First-principles data

## antifluorite potassium telluride
PET-MAD-S 1.6+D3(BJ) (machine-learned potential) results
mean atomic volume: 43.9 Å³/atom
experimental value: volume 45.15 Å³/atom (diffraction)

## BaSrHfZrO6 in P2/m
SCAN results
mean atomic volume: 14.2 Å³/atom

## NbMoSe2Te2, sheet
PBE results
DOS within ~0.2 eV of EF: 0.495 states/eV per atom

## trigonal Hf2SSe3 in P3m1, No. 156, (0001) biaxial strain, ε = +2%
rVV10 results
remark: doubtful: the result may owe much to the strain of another method's geometry
calculated Eg^dir: 1.241 eV
experimental value: unstrained Hf2SSe3 (alloy, P-3m1): band gap 1.35 eV (300 K, optical absorption edge)

## monoclinic Ni4SiGe3 in Pm, No. 6, (100) biaxial strain, ε = -0.8%
r2SCAN results
d_max from Si to its first coordination shell: 2.415 angstrom
strain along the (100) plane normal: 0.706 %

## rhombohedral lithium tantalate in R-3c, No. 167
r2SCAN results
remark: doubtful
electron effective mass m*: 0.65 m0

## B20 cobalt monogermanide, at a pressure of 10 GPa
HSE03 results
calculated band-gap energy: 0.00 eV
experimental value: CoGe (P213) at ambient pressure: band gap 0 eV (metallic, no gap)

## Cd6Hg2MgZnTe10 in Pm
PBE0@PBE results
calculated Eg^dir: 1.619 eV

## orthorhombic SnTiBa2O6 in Pmm2, No. 25, +1% biaxial strain in (010), no Poisson relaxation
PBEsol results
remark: doubtful
mh* (harmonic average over directions): 1.089 m0

## monoclinic HgCd5Se6 in Cm, No. 8, uniaxially strained by -2.4% along [100]
PBEsol results
cell length a: 15.56 angstrom
unit-cell edge length b: 4.350 angstrom
lattice constant c: 10.37 angstrom
D_calc: 6.070 g/cm³
average nearest-neighbor distance ⟨dNN⟩: 2.634 angstrom
minimum first-shell coordination distance d_min of Se: 2.628 angstrom

## hexagonal BiCd2 in P6/mmm, No. 191
PBE results
cell length a: 4.995 angstrom
lattice constant c: 3.741 angstrom
D_calc: 8.911 g/cm³
average nearest-neighbor distance ⟨dNN⟩: 3.068 angstrom
shortest Bi–X distance (X any atom): 3.437 angstrom

## rhombohedral NbTaLi2O6 in R3, No. 146
PBEsol results
calculated Eg^dir: 4.124 eV

## tetragonal BiScO2Se in I4mm, No. 107
PBEsol results
mh* (harmonic average over directions): 0.456 m0

## TaAsCl, 2D slab
PBEsol results
min. optical phonon freq. at Γ (imag. as negative): 98.41 cm⁻¹

## hexagonal LiNaO2 in P63/mmc, No. 194
PBEsol results
electron effective mass m*: 1.31 m0

## half-Heusler SnPdZr, (111) biaxial strain, ε = +0.75%
MACE-MPA-0 (machine-learned potential) results
E(ε) − E(0): 1.546 meV per atom
mean biaxial stress (tension positive): 1.497 GPa

## LiGaSSe, sheet
LDA results
DOS within ~0.2 eV of EF: 1.312 states/eV per atom

## monoclinic WSi3O8 in C2, No. 5, uniaxially strained by -1% along [001]
PBEsol results
E(ε) − E(0): 0.506 meV per atom
uniaxial stress σ (positive in tension): -0.693 GPa

## monoclinic Sn2GePb in Pm, No. 6
WC results
DOS within ~0.4 eV of EF: 0.190 states/eV per atom

## InScSb2Te6, 2D slab
PBEsol results
remark: doubtful
VBM depth below vacuum: 4.84 eV

## CuAl2 in Cmcm
PBEsol results
mean atomic volume: 14.3 Å³/atom
experimental value: CuAl2 (I4/mcm): volume 14.96 Å³/atom (diffraction)

## ScInN2 in R-3m
PET-OMat-S (machine-learned potential) results
G_Hill: 94.38 GPa
isotropic Young's modulus in the Voigt–Reuss–Hill (VRH) scheme: 240.3 GPa
second-order elastic constant C11: 342.0 GPa
second-order elastic constant C12: 107.1 GPa
second-order elastic constant C13: 92.45 GPa
second-order elastic constant C33: 320.2 GPa

## trigonal Ga4TeSe2S in P3m1, No. 156, uniaxially strained by -1% along [11-20]
SevenNet-l3i5+D3(BJ) (machine-learned potential) results
E(ε) − E(0): 0.392 meV per atom
uniaxial stress σ (positive in tension): -0.494 GPa

## monoclinic sodium bisulfide in P21/m, No. 11, [001]–[010] shear strain: +5.4%
GW (G₀W₀@PBE) results
calculated band-gap energy: 5.25 eV

## Sr2TiRuO6 in P4/mmm, at 3 GPa
PBEsol results
magnetization M: 0.05 μB per atom

## CoNi2Al3 in P4/mmm, +1% biaxial strain in the (001) plane
PBEsol results
strain along the (001) plane normal: -1.068 %

## orthorhombic InB2AlP4 in Amm2, No. 38, uniaxially strained by +2% along [001]
r2SCAN results
remark: without LO-TO splitting
maximum zone-center phonon frequency (no LO-TO splitting): 660 cm⁻¹

## rock salt titanium mononitride in Fm-3m, No. 225
PBE results
ΔHf: -1.74 eV per atom
experimental value: formation enthalpy -338 kJ/mol, or -1.75 eV/atom (rock-salt (B1), 293 K)

## TaMoS4, sheet, +4.5% biaxial strain in its plane
r2SCAN results
DOS within ~0.2 eV of EF: 0.336 states/eV per atom

## monoclinic Y2Sc5N7 in C2/m, No. 12
PBEsol results
average nearest-neighbor distance at the 6-coordinate Y site: 2.346 angstrom

## Sn2GeSi in Pmm2
SevenNet-0 (machine-learned potential) results
remark: doubtful: it relaxed to a cell whose proportions differ from the given one's by over 8%
K0: 48 GPa

## monoclinic Ga6P2As3Sb in Cm, No. 8, [100]–[010] shear strain: +2.25%
r2SCAN results
E(ε) − E(0): 1.477 meV per atom
shear component of the stress tensor: 0.915 GPa